Calculated properties

ordered Ge1.75Si1.25C (P1), B-for-C substitution (site 1 of 4), sublattice concentration 1/8 | DFT (r2SCAN) | lattice parameter along the a axis: 3.498 Å | lattice parameter b: 6.259 Å | c-axis lattice parameter: 12.29 Å | average distance from the dopant site to its nearest neighbor: 1.704 Å | volume change per atom: 0.759 %
Fe4Pt3Ni2 (C2/m) | DFT-PBEsol | lattice parameter along the a axis: 8.313 Å | lattice parameter b: 3.667 Å | c-axis lattice parameter: 7.823 Å | D_calc: 13.63 g/cm³ | mean nearest-neighbour distance: 2.553 Å | ∠(a, c) of the conventional cell: 108.9 deg
NiPt (C2/m) | DFT-PBEsol | lattice parameter along the a axis: 8.780 Å | lattice parameter b: 2.686 Å | c-axis lattice parameter: 4.464 Å | D_calc: 16.37 g/cm³ | mean nearest-neighbour distance: 2.560 Å | avg. distance from Ni to its 12 NNs: 2.622 Å
germania (I-42d) | DFT (r2SCAN) | lattice parameter along the a axis: 5.049 Å | c-axis lattice parameter: 7.529 Å
Ba2As (Pnma) | DFT (r2SCAN) | lattice parameter along the a axis: 8.174 Å | lattice parameter b: 5.018 Å | c-axis lattice parameter: 10.82 Å
cadmium tin arsenide (P-4m2) | DFT (r2SCAN) | lattice parameter along the a axis: 4.274 Å | c-axis lattice parameter: 6.214 Å
PbCd3Se2S2 (Pmm2) | hybrid DFT (HSE06) | lattice parameter along the a axis: 4.369 Å | lattice parameter b: 4.307 Å | c-axis lattice parameter: 12.59 Å | D_calc: 5.372 g/cm³ | mean nearest-neighbour distance: 2.629 Å | avg. distance from S to its 4 NNs: 2.641 Å
Pt2Zn3Ge2 (P63/mmc), In substituting for Zn (9-fold site), 1 in 18 | DFT (r2SCAN) | lattice parameter along the a axis: 4.231 Å | c-axis lattice parameter: 15.13 Å | mean dopant–neighbour distance over the 9 closest atoms: 2.803 Å | volume change per atom: 1.339 %
In2Ga5P3Sb4 (P1), Zn-for-Ga substitution (site 3 of 5), sublattice concentration 1/15 | DFT (r2SCAN) | lattice parameter along the a axis: 4.208 Å | lattice parameter b: 4.208 Å | c-axis lattice parameter: 24.36 Å | mean dopant–neighbour distance over the 4 closest atoms: 2.581 Å | volume change per atom: -0.453 %
InGa2TeSe2 (Cm) | r²SCAN+D3(BJ) | lattice parameter along the a axis: 20.51 Å | lattice parameter b: 3.939 Å | c-axis lattice parameter: 8.706 Å | D_calc: 5.295 g/cm³ | mean nearest-neighbour distance: 2.530 Å | ∠(a, c) of the conventional cell: 105.7 deg
Rh3Pt5 (C2) | DFT (r2SCAN) | lattice parameter along the a axis: 5.494 Å | lattice parameter b: 5.494 Å | c-axis lattice parameter: 8.262 Å
1T-VS2 (P-3m1), Al substituting for V, 1 in 9 | r²SCAN+D3(BJ) | lattice parameter along the a axis: 3.258 Å | c-axis lattice parameter: 5.710 Å | mean dopant–neighbour distance over the 6 closest atoms: 2.355 Å | volume change per atom: 0.881 %
V2MoIr (Fm-3m), Ni-for-Ir substitution, sublattice concentration 1/8 | DFT (r2SCAN) | lattice parameter along the a axis: 6.049 Å | mean dopant–neighbour distance over the 8 closest atoms: 2.607 Å | volume change per atom: -0.411 %
MnRu2Sb (Fm-3m) | DFT-PBEsol | lattice parameter along the a axis: 6.161 Å | D_calc: 10.76 g/cm³ | mean nearest-neighbour distance: 2.668 Å | avg. distance from Sb to its 8 NNs: 2.668 Å; vs measured: a = 6.2 Å (powder)
Sc2Ga3AlN6 (C2/m), P-for-N substitution (next to 2 Al, 1 Ga and 3 Sc), sublattice concentration 1/18 | DFT (r2SCAN) | lattice parameter along the a axis: 10.17 Å | lattice parameter b: 3.102 Å | c-axis lattice parameter: 8.677 Å | mean dopant–neighbour distance over the 6 closest atoms: 2.360 Å | volume change per atom: 4.656 %
In3AlAsSb3 (C2) | DFT (r2SCAN) | lattice parameter along the a axis: 8.984 Å | lattice parameter b: 12.66 Å | c-axis lattice parameter: 4.494 Å
Nb2CP (P63/mmc) | DFT (r2SCAN) | lattice parameter along the a axis: 3.304 Å | c-axis lattice parameter: 11.54 Å; vs measured: a = 3.287, c = 11.553 Å (293 K, powder XRD)
In2GaAl3N6 (Pm), B-for-Al substitution (site 3 of 3), sublattice concentration 1/6 | DFT (r2SCAN) | lattice parameter along the a axis: 4.496 Å | lattice parameter b: 3.206 Å | c-axis lattice parameter: 9.721 Å | mean dopant–neighbour distance over the 4 closest atoms: 1.699 Å | volume change per atom: -3.704 %
ordered PbSe0.375Te0.625 (P-4m2) | DFT (r2SCAN) | lattice parameter along the a axis: 6.418 Å | c-axis lattice parameter: 12.80 Å
CZTSe (I-42m), Bi-for-Cu substitution, sublattice concentration 1/10 | DFT (r2SCAN) | lattice parameter along the a axis: 5.788 Å | c-axis lattice parameter: 11.53 Å | mean dopant–neighbour distance over the 4 closest atoms: 2.824 Å | volume change per atom: 4.349 %
ordered In0.75Al0.25P (I-42m) | DFT-PBEsol | lattice parameter along the a axis: 5.773 Å | c-axis lattice parameter: 11.53 Å
Ca4Pt2Pd (R-3m) | DFT (r2SCAN) | lattice parameter along the a axis: 4.913 Å | c-axis lattice parameter: 23.97 Å | D_calc: 6.529 g/cm³ | mean nearest-neighbour distance: 2.999 Å | avg. distance from Ca to its 5 NNs: 3.007 Å
Ca2HfPt4Ga3 (P-4m2) | DFT (r2SCAN) | lattice parameter along the a axis: 4.150 Å | c-axis lattice parameter: 11.20 Å
Li2GeZrSe4 (P2/m) | DFT (r2SCAN) | lattice parameter along the a axis: 6.703 Å | lattice parameter b: 3.897 Å | c-axis lattice parameter: 6.857 Å